Calculated properties

[DFT (PBE)] Ti₂ZrBa₃O₉ (Pmm2, No. 25): cell volume per atom = 14.0 Å³/atom
[DFT-LDA] In (indium) (Pm-3m, No. 221): cell volume per atom = 26.5 Å³/atom [experimental value: In (I4/mmm): volume 25.49 Å³/atom (diffraction)]
[GFN1-xTB (tight binding)] Mo₄SSe₇ (P3m1, No. 156), biaxially strained by -1.5% in the (0001) plane (remark: doubtful: it relaxed to a cell whose proportions differ from the given one's by over 8%): cell volume per atom = 19.4 Å³/atom
[DFT (PBEsol)] SnAuMgAg (F-43m, No. 216), at p = 4.5 GPa: cell volume per atom = 18.1 Å³/atom
[r2SCAN+rVV10] hexagonal perovskite cesium magnesium chloride, +1.5% strain applied along the [0001] axis: cell volume per atom = 27.6 Å³/atom
[PBE+D3(BJ)] ZnSn₂CdO₄ (Pmm2, No. 25), at p = 6 GPa: cell volume per atom = 14.5 Å³/atom
[PET-OMAD-S (machine-learned potential)] Ta₄BC (I422, No. 97): cell volume per atom = 13.0 Å³/atom
[DFT-LDA] Bi₆GaIn₅ (P-4m2, No. 115): cell volume per atom = 28.3 Å³/atom